Simulation summary

GGA-PBEsol gives orthorhombic CsFe2Se3 (space group Cmcm, No. 63) (remark: not the ground state) a density of electronic states g(E) within roughly 0.4 eV on either side of the Fermi level of 0.759 states/eV per atom, a spin polarization near the Fermi level of 24.11 % and a maximum site-projected spin moment of 2.473 μ_B. In experiments on it, the ordered moment is 1.77 μB (for Fe, 3 K, neutron powder diffraction).
HSE06@PBE predicts that HfZr2GeO8 (space group P-4m2) (at 10 GPa) has a calculated electronic band gap of 2.50 eV.
PBE0 predicts that orthorhombic Al4PSb3 (space group Pmm2, No. 25) has a calculated electronic band gap of 2.02 eV.
rVV10 gives GaB3N2As2 (space group Pmm2) (at 6 GPa) a unit-cell parameter a of 3.168 Å, a b lattice parameter of 5.988 Å, a c lattice constant of 5.488 Å, a ρ_calc of 4.467 g/cc, a mean nearest-neighbour (NN) spacing of 1.630 Å and a distance from arsenic to the closest atom in its first coordination shell of 1.885 Å.
rev-vdW-DF2 gives trigonal Mg2Sb2Te5 (space group P-3m1, No. 164) (remark: doubtful: the gap is so narrow that the bands may be crossed or inverted) a calculated electronic band gap of 0.13 eV.
MACE-MPA-0+D3(BJ) (machine-learned potential) predicts that cubic strontium pyrotantalate (Sr2Ta2O7) (space group Fd-3m, No. 227) has a cell volume per atom of 13.9 Å³/atom. Measurements on Sr2Ta2O7 (Cmc21) find a volume of 13.84 Å³/atom (diffraction).
PET-OMat-S (machine-learned potential) predicts that CuPt-ordered InGaP2 (space group R3m, No. 160) (+1.5% axial strain along [0001] at fixed cross-section) has a lowest zone-centre optic mode frequency (negative when imaginary) of 61.03 cm-1.
GGA-PBE gives hexagonal barium chloride (BaCl2) (space group P-62m, No. 189) (under uniaxial strain of -2% in the [0001] direction) a calculated minimum direct band gap of 4.480 eV.
PBE+D3 gives In4GaP3As2 (space group R3m) (-1.2% biaxial strain in the (0001) plane) a cell volume per atom of 26.0 Å³/atom.
GFN1-xTB (tight binding) gives CaGa4O7 (space group C2/c) (+2% biaxial strain in the (001) plane) a cell volume per atom of 13.6 Å³/atom. In the lab, unstrained CaGa4O7 (C2/c) shows a volume of 13.36 Å³/atom (diffraction).
LAK gives tetragonal Pb4SnSe5 (space group I4/mmm, No. 139) (-2% biaxial strain parallel to (001)) a cell volume per atom of 29.9 Å³/atom.
GGA-PBE predicts that zinc-blende AlAs (space group F-43m) (-3% uniaxial strain along [111]) has a unit-cell parameter a of 5.700 Å, a ρ_calc of 3.658 g/cc, a mean nearest-neighbour (NN) spacing of 2.445 Å, a distance from aluminum to the closest atom in its first coordination shell of 2.445 Å, a distance from Al to its farthest first-shell neighbor of 2.476 Å and an average lateral strain of 0.632 %. Measurements on unstrained AlAs (cubic, F-43m) find a density of 3.76 g/cm³ (300 K). Measurements on unstrained AlAs (zincblende, F-43m) find a = 5.66 Å (291 K).
PBE+D3(BJ) predicts that monoclinic Mo4S3Se5 (space group Pm, No. 6) (under uniaxial strain of -1% in the [100] direction) (remark: doubtful) has an average electron effective mass of 0.56 m_0.
PBE+D3 predicts that rhombohedral magnesium tin nitride (MgSnN2) (space group R3m, No. 160) (in the unit cell of MgGeN2) (remark: without LO-TO splitting) has a highest optical phonon frequency at Γ of 746 cm-1.
r²SCAN+rVV10 gives a 2D sheet of TiSnS3Se (+2% in-plane biaxial strain) a density of electronic states g(E) within roughly 0.2 eV on either side of the Fermi level of 0.163 states/eV per atom.
SevenNet-0 (machine-learned potential) predicts that ScBa2TaO6 (space group P4/mmm) (P4/mmm order with 67% unlike pairs) has a Voigt–Reuss–Hill shear modulus of 85.82 GPa, an E_Hill of 214.1 GPa, a highest phonon frequency at q = 0 for the cell used in the calculation of 773.9 cm-1, a total-energy difference E − E(ordered Pmm2) of -33.59 meV/atom, a polycrystalline Poisson's ratio ν (Hill average) of 0.248 and a polycrystalline longitudinal elastic wave velocity vl of 6.104 km/s.
r²SCAN0 gives rock-salt KBr (space group Fm-3m) a calculated electronic band gap of 6.77 eV. As measured, it has a band gap of 7.4 eV.
GGA-PBE predicts that monoclinic silver carbonate (under +1.2% shear between [100] and [010]) has a mean nearest-neighbour (NN) spacing of 1.604 Å, a distance from oxygen to the closest atom in its first coordination shell of 1.295 Å and a distance from O to its farthest first-shell neighbor of 1.313 Å.
GFN1-xTB (tight binding) predicts that tetragonal Sc3Si6N11 (space group P4bm, No. 100) (in the unit cell of Y3Si6N11) has a calculated electronic band gap of 0.16 eV.
LDA predicts that tetragonal CdSnS2 (space group P4mm, No. 99) (under 1 GPa) has a density of electronic states g(E) within roughly 0.2 eV on either side of the Fermi level of 0.241 states/eV per atom and a mean magnitude of the group velocity on the Fermi surface of 4.604 10⁵ m/s.
MACE-MPA-0 (machine-learned potential) gives rhombohedral MgHgSeTe (space group R3m, No. 160) a formation energy per atom of -0.64 eV per atom.
revPBE predicts that tetragonal SnGe2Te3 (space group I4/mmm, No. 139) (under 3 GPa) has a calculated electronic band gap of 0.00 eV.
PET-OMat-S (machine-learned potential) predicts that tetragonal RhCoPtAl3 (space group P4mm, No. 99) (remark: without LO-TO splitting) has a highest optical phonon frequency at Γ of 384 cm-1.
Stillinger-Weber (force field) predicts that monoclinic Cd4S2SeTe (space group Cm, No. 8) (-3% biaxial strain parallel to (001)) has a strain energy of 16.81 meV/atom and a mean in-plane stress (negative in compression) of -3.378 GPa.
GGA-PBE predicts that orthorhombic PbSiCSn (space group Pmm2, No. 25) (remark: doubtful: it includes the strain energy of another functional's geometry) has a formation energy per atom of 0.39 eV per atom.
PET-OMAD-S (machine-learned potential) gives LaRhGe3 (space group I4mm) a cell volume per atom of 19.3 Å³/atom.
GGA-PBEsol gives tetragonal Sc4InN5 (space group I4/m, No. 87) (+1% biaxial strain parallel to (001)) a strain energy of 2.778 meV/atom and a mean in-plane stress (negative in compression) of 3.882 GPa.
GFN1-xTB (tight binding) predicts that trigonal In2GaAlN4 (space group P3m1, No. 156) (-0.8% biaxial strain parallel to (0001)) has a strain energy of 0.950 meV/atom and a mean in-plane stress (negative in compression) of -1.297 GPa.
rigid-ion Morse (force field) gives rhombohedral zinc metasilicate (ZnSiO3) (space group R3c, No. 161) a Voigt–Reuss–Hill shear modulus of 74.81 GPa, an E_Hill of 198.3 GPa, a second-order elastic constant C11 of 406.2 GPa, a second-order elastic constant C12 of 166.6 GPa, a second-order elastic constant C13 of 73.13 GPa and a second-order elastic constant C33 of 308.9 GPa.
GGA-PBE gives trigonal Ti3Cr3Al2C4 (space group P3m1, No. 156) (in the unit cell of Ti3Nb3Al2C4) a mean nearest-neighbour (NN) spacing of 2.237 Å and an average distance from the Cr site to the atoms in its nearest-neighbour shell of 2.086 Å.
PBE0@PBE gives rhombohedral InAlAsCl (space group R3m, No. 160) a calculated minimum direct band gap of 2.718 eV.
LDA gives a 2D sheet of NbMoSe2Te2 (-3% in-plane biaxial strain) (remark: doubtful) a work function Φ of 5.17 eV.